DFT results

Within r²SCAN, hexagonal ReB2 (P63/mmc, no. 194) (uniaxial [0001] strain of -0.5%) is found to have a phonon-limited basal-plane resistivity at 300 K of 12.46 μΩ cm, an e-ph resistivity at 300 K (I ∥ c) of 2.914 μΩ cm, an electron-phonon interaction constant lambda of 0.226 and an electronic mean free path ℓ at 300 K of 18.11 nm.
TiAg (P4/nmm, no. 129) was studied in r²SCAN, where its phonon-limited basal-plane resistivity at 300 K equals 14.76 μΩ cm, its e-ph resistivity at 300 K (I ∥ c) equals 28.45 μΩ cm, its electron-phonon interaction constant lambda equals 0.255 and its electronic mean free path ℓ at 300 K equals 7.995 nm.
Within r²SCAN, NbC (P63/mmc, no. 194) (fixed NbN cell) is found to have a phonon-limited basal-plane resistivity at 300 K of 53.53 μΩ cm, an e-ph resistivity at 300 K (I ∥ c) of 34.76 μΩ cm, an electron-phonon interaction constant lambda of 1.404 and an electronic mean free path ℓ at 300 K of 2.039 nm. In the lab, unstrained NbC (Fm-3m) shows a resistivity of 19 μΩ cm and an electron–phonon coupling constant of 0.72.
TaWGe4 (P4/mmm, no. 123) was studied in PBEsol, where its phonon-limited basal-plane resistivity at 300 K equals 14.47 μΩ cm, its e-ph resistivity at 300 K (I ∥ c) equals 36.25 μΩ cm, its electron-phonon interaction constant lambda equals 0.231 and its electronic mean free path ℓ at 300 K equals 11.33 nm.
fcc Cu (biaxial ε∥ = -0.75%, (001) plane) was studied in r²SCAN, where its phonon-limited basal-plane resistivity at 300 K equals 1.693 μΩ cm, its e-ph resistivity at 300 K (I ∥ c) equals 1.687 μΩ cm, its electron-phonon interaction constant lambda equals 0.125 and its electronic mean free path ℓ at 300 K equals 40.08 nm. Experimentally, unstrained Cu (Fm-3m) has a resistivity of 1.724 μΩ cm (293 K), a resistivity of 1.67 μΩ cm (pure copper) and an electron–phonon coupling constant of 0.13 (average over Fermi surface).
B2 LuAu (biaxial ε∥ = -1.5%, (001) plane) was studied in r²SCAN, where its phonon-limited basal-plane resistivity at 300 K equals 17.66 μΩ cm, its e-ph resistivity at 300 K (I ∥ c) equals 17.50 μΩ cm, its electron-phonon interaction constant lambda equals 0.472 and its electronic mean free path ℓ at 300 K equals 6.490 nm.
Within r²SCAN, Al (Fm-3m) (+1.6% biaxial strain in the (111) plane) is found to have a phonon-limited basal-plane resistivity at 300 K of 2.215 μΩ cm, an e-ph resistivity at 300 K (I ∥ c) of 2.365 μΩ cm, an electron-phonon interaction constant lambda of 0.396 and an electronic mean free path ℓ at 300 K of 25.47 nm. When unstrained Al (Fm-3m) is measured, the resistivity is 2.65 μΩ cm (polycrystal, 293 K, handbook value) and the electron–phonon coupling constant is 0.38 (by McMillan's formula). When unstrained Al (fcc, Fm-3m) is measured, the resistivity is 2.7 μΩ cm (298 K).
Within r²SCAN, 1T-LiTiS2 (P-3m1) (remark: doubtful) is found to have a phonon-limited basal-plane resistivity at 300 K of 95.94 μΩ cm, an e-ph resistivity at 300 K (I ∥ c) of 528.4 μΩ cm, an electron-phonon interaction constant lambda of 1.019 and an electronic mean free path ℓ at 300 K of 1.226 nm.
B2 IrAl (Pm-3m, no. 221) (ε_biax = -1.5% in the (001) plane, all other strains zero) was studied in PBEsol (remark: doubtful), where its phonon-limited basal-plane resistivity at 300 K equals 3.471 μΩ cm, its e-ph resistivity at 300 K (I ∥ c) equals 3.588 μΩ cm, its electron-phonon interaction constant lambda equals 0.114 and its electronic mean free path ℓ at 300 K equals 113.4 nm.
fcc La (Fm-3m) (+2% biaxial strain in the (001) plane) was studied in PBEsol (remark: doubtful), where its phonon-limited basal-plane resistivity at 300 K equals 95.02 μΩ cm, its e-ph resistivity at 300 K (I ∥ c) equals 95.19 μΩ cm, its electron-phonon interaction constant lambda equals 3.066 and its electronic mean free path ℓ at 300 K equals 0.846 nm. When unstrained La (fcc, Fm-3m) is measured, the resistivity is 65 μΩ cm (273.15 K, ideal resistivity, impurity part subtracted). When unstrained La (α, P63/mmc) is measured, the electron–phonon coupling constant is 0.76.
TaZrC2 (P-4m2) was studied in r²SCAN, where its phonon-limited basal-plane resistivity at 300 K equals 17.47 μΩ cm, its e-ph resistivity at 300 K (I ∥ c) equals 18.59 μΩ cm, its electron-phonon interaction constant lambda equals 0.390 and its electronic mean free path ℓ at 300 K equals 8.646 nm.
3R-CaGe2 was studied in PBEsol, where its phonon-limited basal-plane resistivity at 300 K equals 55.29 μΩ cm, its e-ph resistivity at 300 K (I ∥ c) equals 29.50 μΩ cm, its electron-phonon interaction constant lambda equals 0.157 and its electronic mean free path ℓ at 300 K equals 13.35 nm.